trigonal NbMoAl₁₀ in P312
functional: rSCAN
density of electronic states g(E) within roughly 0.4 eV on either side of the Fermi level: 0.373 states/eV per atom

AlIn3Sb4 in P-43m
functional: GGA-PBE
remark: doubtful
Hill-averaged shear modulus GH: 14.95 GPa
Hill Young's modulus EH: 39.86 GPa
ν (Hill average): 0.333
theoretical Vickers hardness (Hv, empirical model): 2.257 GPa
vL (polycrystal): 3.417 km s⁻¹
speed of sound (shear waves, polycrystal): 1.709 km s⁻¹

MnBi2Te4 in R-3m
functional: MACE-MPA-0+D3(BJ) (machine-learned potential)
enthalpy of formation: -0.2 eV atom⁻¹

HfZrNbS6 in Cm, sheet, 2 layers
functional: PBE+D3(BJ)
work function Φ: 5.5 eV

hexagonal Be₃LaYAs₄ in P6̄m2
functional: GGA-PBE
density of electronic states g(E) within roughly 0.4 eV on either side of the Fermi level: 0.212 states/eV per atom

MoO3-II in P21/m, sheet, 3 layers
functional: HSEsol
calculated minimum direct band gap: 4.147 eV
observed: MoO3 (orthorhombic alpha-MoO3, Pnma): smallest direct gap = 3.2 eV (nanostructure, diffuse reflectance spectroscopy)

tetragonal ZrO₂(100) surface, 7.2 Å film
functional: GGA-PBE
electron affinity: 2.4 eV
observed: ZrO2 (phase not stated): electron affinity = 2.4 eV

zincblende GaAs, neutral Ga-on-As antisite defect, 32-atom cell
functional: r²SCAN
mean outward displacement of first-shell atoms from the defect site: -0.011 Å
maximum change in position of a host atom: 0.014 Å

cubic Si₄GeC₃ in P4̄3m
functional: GGA-PBEsol
atomic volume: 13 A^3/atom

Ru4GeSi3 in R3, neutral Ge vacancy, 32-atom cell, from the pure elements
functional: RPBE
remark: doubtful: it includes the strain energy of another functional's geometry
E_f: 2.0 eV

monoclinic In₃GaTeSe₃ in Cm
functional: PBE+D3(BJ)
enthalpy of formation: -0.4 eV atom⁻¹

InGaSSe in R3m
functional: r²SCAN+D4
remark: doubtful: it includes the strain energy of another functional's geometry
enthalpy of formation: -0.7 eV atom⁻¹

trigonal FeCoNi(112̄0) surface in P3m1, 3.8 Å film
functional: GGA-PBE
density of electronic states g(E) within roughly 0.2 eV on either side of the Fermi level: 1.286 states/eV per atom
spin polarisation near the Fermi level: -73.72 %
highest spin moment of any atom: 2.895 μB

orthorhombic AgAuPdSn(100) surface in Pmn2₁, 4.7 Å film
functional: GGA-PBEsol
surface energy: 0.9 J/m^2

Sn₄S₅Te₃, free-standing 2D crystal
functional: GGA-PBEsol
density of electronic states g(E) within roughly 0.4 eV on either side of the Fermi level: 0.200 states/eV per atom

rhombohedral GaAlAsSb(112̄0) surface in R3m, 8.4 Å film
functional: GGA-PBE
electron affinity: 4.0 eV

In2Al3P2As3 in R3m, (11-20) surface, 6.1 Å film
functional: GGA-PBEsol
ionization potential (IP): 5.4 eV

Ti₂Te₂P, free-standing 2D crystal
functional: DFT-LDA
work function Φ: 5.2 eV

tetragonal HfSiO₄ in I4₁md
functional: r²SCAN+rVV10
enthalpy of formation: -3.2 eV atom⁻¹
observed: HfSiO4 (hafnon (zircon structure), I41/amd): formation enthalpy = -2050.6 kJ/mol (298 K, drop solution calorimetry)

InSb₃Se₃Te₃, neutral Te-on-Se antisite defect (site 2 of 3) in a sheet, 20-atom cell
functional: optB88-vdW
electron affinity: 4.8 eV

trigonal Zn₂STe(112̄0) surface in P3m1, 8.1 Å film
functional: vdW-DF2
ionization potential (IP): 5.6 eV

monoclinic FePd₂Ni₄(100) surface in C2/m, 4.2 Å film
functional: r²SCAN
net magnetization: 1.1 μB per atom

CdZnS₂, slab model of the (112̄0) surface, about 8 Å thick (on the ordered crystal's own axes), with Te for the outermost S
functional: GGA-PBEsol
electron affinity: 3.7 eV

orthorhombic CaHfSi₂ in Amm2
functional: DFT-LDA
remark: without LO-TO splitting
highest optical phonon frequency at Γ: 401 cm⁻¹

chalcopyrite BeGeP₂, substitutional Li impurity at the Be site, 1 in 8
functional: DFT-LDA
remark: doubtful: it includes the strain energy of another functional's geometry
substitution energy: 1.1 eV

orthorhombic LaCu₄Ni in Cmmm
functional: PET-OMat-S (machine-learned potential)
atomic volume: 15 A^3/atom

Al₅InTeSe₃S₂, free-standing 2D crystal
functional: GGA-PBEsol
⟨dNN⟩: 2.423 Å
height difference Δz between the highest and lowest atoms: 5.139 Å
unit cell dimension a: 6.483 Å
cell length b: 11.28 Å
mean interatomic distance between indium and its 4 nearest neighbouring atoms: 2.661 Å
mean interatomic distance between aluminum and its 4 nearest neighbouring atoms: 2.475 Å

tetragonal Cd(001) surface in I4/mmm, 10.1 Å film
functional: PET-OMAD-S (machine-learned potential)
surface energy: 0.9 J/m^2
observed: Cd (phase not stated): mean surface energy = 0.67 J/m² (573 K)

tetragonal Zr₂Ir(101) surface in I4/mcm, 6.4 Å film
functional: r²SCAN
surface energy: 1.9 J/m^2

trigonal KAlMo₂O₈(101̄0) surface in P3̄m1, 9.7 Å film
functional: r²SCAN
electron affinity: 6.0 eV

fcc Co(311) surface, 13.8 Å film
functional: RPBE
remark: doubtful: it includes the strain energy of another functional's geometry
surface energy: 2.3 J/m^2
observed: Co (Fm-3m): mean surface energy = 2.282 J/m² (high temperature, near melting point)

HfO2 in Pca21, (100) surface, 5.2 Å film
functional: AM05
ionization potential (IP): 7.2 eV